DFT results

wurtzite ZnO by PET-MAD-S 1.6 (machine-learned potential) → V/N 12 Å^3/atom [experiment: volume 11.90 Å³/atom (293 K, diffraction)]
V₃Fe₃Co₂ (space group P4̄m2, tetragonal), +1% biaxial strain in the (001) plane by DFT-PBEsol → V/N 11 Å^3/atom
Ta₃NbS₁₀ (space group Pmm2, orthorhombic) by DFT-PBEsol → V/N 24 Å^3/atom
alpha-Zr, +1.5% biaxial strain in the (10-10) plane by PET-OMat-S (machine-learned potential) → V/N 24 Å^3/atom [experiment: unstrained Zr (P63/mmc): volume 23.28 Å³/atom (diffraction)]
WMo₃S₈ (space group P6̄m2, hexagonal), +2% biaxial strain in the (0001) plane by GFN1-xTB (tight binding) (remark: doubtful: it relaxed to a cell whose proportions differ from the given one's by over 8%) → V/N 18 Å^3/atom
PbHgS2 (space group R3m) by PBE+D3(BJ) → V/N 23 Å^3/atom
CdZnO2 (space group R3m), +1% uniaxial strain along [0001] by DFT-PBEsol → V/N 14 Å^3/atom
WMoO₄ (space group P3̄m1, trigonal) by PBE+D3(BJ) → V/N 11 Å^3/atom
In5GaN6 (space group P31m), +3% uniaxial strain along [1-100] by GFN1-xTB (tight binding) → V/N 17 Å^3/atom
LaYO₃ (space group P3̄m1, trigonal) by DFT-PBE → V/N 15 Å^3/atom
Hf₂ZrSnS₈ (space group I4̄2m, tetragonal) by MACE-MPA-0+D3(BJ) (machine-learned potential) → V/N 20 Å^3/atom
Ta₃Ni₃Ge₂Si (space group P6̄, hexagonal) by DFT-PBEsol → V/N 14 Å^3/atom